First-principles data

Task: estimate the PBE0 result for 3R-LaCuO2.
Answer: theoretical band-gap energy 4.64 eV

Task: estimate the SCAN result for scheelite-type CaMoO4.
Answer: modulus of elasticity in shear (isotropic) 37.8 GPa, isotropic modulus of elasticity E 98.7 GPa, Poisson coefficient ν in the isotropic approximation 0.306, elastic stiffness coefficient c11 144 GPa, elastic stiffness coefficient c12 66.3 GPa and elastic stiffness coefficient c13 54.1 GPa
In the lab, it shows a shear modulus of 40 GPa, a Young's modulus of 103 GPa, a Poisson's ratio of 0.29, a C11 of 144.7 GPa (tetragonal, single crystal, 298 K), a C12 of 66.4 GPa (tetragonal, single crystal, 298 K) and a C13 of 46.6 GPa (tetragonal, single crystal, 298 K).

Q: What does r2SCANh give for tetragonal CsPb2Br5?
A: The heat of formation is -1.37 eV per atom.

Q: What does PBE+D3 give for anglesite (PbSO4) (remark: D3 may have made this false; of the electrons alone, at long wavelengths)?
A: The refractive index is 1.93 and the optical anisotropy Δn is 0.0231.
In experiments on PbSO4 (Pnma), the refractive index is 1.85 (orthorhombic, at 589 nm) and the size of the birefringence is 0.017 (anglesite, single crystal, at 589 nm).

Task: estimate the LAK result for Ba3Sr2Ti5O15 (space group C2/m, monoclinic).
Answer: heat of formation -3.41 eV per atom

Task: estimate the r2SCAN+rVV10 result for TlSe-type TlInSe2.
Answer: elastic stiffness coefficient c33 85.8 GPa, elastic stiffness coefficient c44 14.3 GPa and elastic stiffness coefficient c66 13.2 GPa
Measurements on it find a C33 of 83.54 GPa (single crystal, ultrasonic pulse-echo overlap), a C44 of 11.88 GPa (single crystal, ultrasonic pulse-echo overlap) and a C66 of 11.24 GPa (single crystal, ultrasonic pulse-echo overlap).

Task: estimate the r2SCANh result for WB4 (space group P63/mmc, hexagonal).
Answer: heat of formation -0.24 eV per atom

Q: What does B3LYP give for Nd2Te3 (space group Pnma, orthorhombic)?
A: The mean atomic volume is 34.7 Å³ per atom.
As measured, it has a volume of 31.72 Å³/atom (153 K, diffraction).

Q: What does LAK give for Y3Al5O12 garnet?
A: The theoretical band-gap energy is 5.19 eV.
When it is measured, the optical gap is 6.2 eV (garnet, approximate, ultraviolet absorption).

Q: What does optB88-vdW give for KAg2SbS3 (space group P-1, triclinic)?
A: The a-axis lattice constant is 6.781 Å, the cell length b is 9.475 Å, the unit-cell edge length c is 10.868 Å, the unit-cell parameter α is 90.35 degrees, the angle between the a and c axes is 93.30 degrees and the lattice angle γ is 90.77 degrees.

Q: What does RPBE give for CaO?
A: The static dielectric constant κ is 18.5.
Measurements on it find a static permittivity of 11.1 (infrared dielectric response).

Q: What does B3LYP give for BaGa2Si2O8 (space group C2/c, monoclinic)?
A: The a-axis lattice constant is 13.623 Å, the cell length b is 13.381 Å, the unit-cell edge length c is 8.820 Å and the angle between the a and c axes is 100.75 degrees.

Q: What does r2SCAN+rVV10 give for Co2MnGe (space group Fm-3m, cubic)?
A: The heat of formation is -0.30 eV per atom.
In experiments on Co2MnGe (Fm-3m), the formation enthalpy is -127 kJ/mol, or -0.328 eV per atom (give or take 0.031, at 298 K, by direct synthesis calorimetry).

Task: estimate the SCAN result for A15 V3Sn (space group Pm-3n).
Answer: μ_spin(V) 0.11 Bohr magnetons

Task: estimate the G0W0 from PBE result for NaCl (on the r2SCAN structure).
Answer: theoretical band-gap energy 8.19 eV
Experimentally, it has a band gap of 9.0 eV (approximate value).

Task: estimate the vdW-DF3-opt2 result for PdPb2 (space group I4/mcm).
Answer: mean atomic volume 23.6 Å³ per atom
Experimentally, it has a volume of 22.95 Å³/atom (diffraction).

Q: What does HSEsol give for trirutile CoTa2O6 (remark: of the electrons alone, at long wavelengths)?
A: The refractive index is 2.20 and the optical anisotropy Δn is 0.0868.

Q: What does PBE+U give for Mn2O3 (space group Pbca, orthorhombic)?
A: The a-axis lattice constant is 9.622 Å, the cell length b is 9.629 Å and the unit-cell edge length c is 9.590 Å.
When it is measured, a = 9.408, b = 9.449, c = 9.374 Å (2 K, neutron powder diffraction, on the paper's own axes).

Q: What does vdW-DF3-opt2 give for Nb2CAs MAX phase?
A: The longitudinal sound velocity is 6.93 km/s, the S-wave velocity V_S is 3.98 km/s and the T_Debye is 539 K.
In experiments on it, the Debye temperature is 520 K (211 MAX phase, calorimetric).

Task: estimate the r2SCAN+rVV10 result for ScCu2 (space group I4/mmm).
Answer: a-axis lattice constant 3.254 Å and unit-cell edge length c 8.303 Å

Q: What does r2SCAN+rVV10 give for MnV2O4 (space group Fd-3m, cubic)?
A: The mean atomic volume is 10.8 Å³ per atom.
Experiment gives MnV2O4 (Fd-3m) a volume of 11.04 Å³/atom (diffraction).

Q: What does revPBE+D3 give for body-centered cubic Ta?
A: The a-axis lattice constant is 3.274 Å.
When it is measured, a = 3.303 Å (body-centered cubic, 293 K).

Q: What does HSE06+D3 give for Tl4Ta2S11 (space group P-1, triclinic)?
A: The a-axis lattice constant is 7.544 Å, the cell length b is 8.761 Å, the unit-cell edge length c is 13.163 Å, the unit-cell parameter α is 73.62 degrees, the angle between the a and c axes is 88.31 degrees and the lattice angle γ is 86.22 degrees.

Q: What does DFT-PBE give for Y5Pb3 (space group P63/mcm, hexagonal)?
A: The mean atomic volume is 29.7 Å³ per atom.

Q: What does mTASK give for Cs2PdSe8 (space group I41/acd, tetragonal) (on the r2SCAN+rVV10 structure)?
A: The theoretical band-gap energy is 1.99 eV.

Task: estimate the HSEsol result for orthorhombic Sb2Se3.
Answer: theoretical band-gap energy 1.38 eV
Measurements on it find a band gap of 1.2 eV (orthorhombic, 0 K, approximate).

Task: estimate the DFT (LDA) result for Ba6SbB3S12 (space group P21/c, monoclinic).
Answer: heat of formation -1.49 eV per atom

Task: estimate the DFT (LDA) result for Ga2SnGeS6 (space group Fdd2, orthorhombic).
Answer: mean atomic volume 22.3 Å³ per atom
Measurements on it find a volume of 23.79 Å³/atom (298 K, diffraction).

Q: What does DFT-PBEsol give for CuN3 (space group I41/a, tetragonal)?
A: The theoretical band-gap energy is 1.33 eV.
As measured, it has a band gap of 4.17 eV.

Q: What does HSE06+D3 give for Ba2YInSe5 (space group Cmc21, orthorhombic)?
A: The theoretical band-gap energy is 2.06 eV.
Experiment gives it a band gap of 2.31 eV (powder, diffuse reflectance).

Task: estimate the revPBE result for TeCl4 (space group C2/c, monoclinic) (remark: it relaxed far from the starting structure).
Answer: mean atomic volume 54.6 Å³ per atom
In experiments on TeCl4 (C2/c), the volume is 29.59 Å³/atom (173 K, diffraction).

Q: What does BEEF-vdW give for calcite-type MgCO3?
A: The modulus of elasticity in shear (isotropic) is 62.4 GPa, the isotropic modulus of elasticity E is 155 GPa, the Poisson coefficient ν in the isotropic approximation is 0.242, the elastic stiffness coefficient c11 is 234 GPa, the elastic stiffness coefficient c12 is 66.5 GPa and the elastic stiffness coefficient c13 is 48.0 GPa.
In experiments on it, the shear modulus is 67.93 GPa (calcite type, 298 K, Hill average of single-crystal stiffnesses, ultrasonic pulse), the Young's modulus is 169.7 GPa (magnesite), the Poisson's ratio is 0.25, the C11 is 259 GPa (magnesite, 298 K), the C12 is 76 GPa (Brillouin scattering) and the C13 is 58.8 GPa (magnesite, 298 K).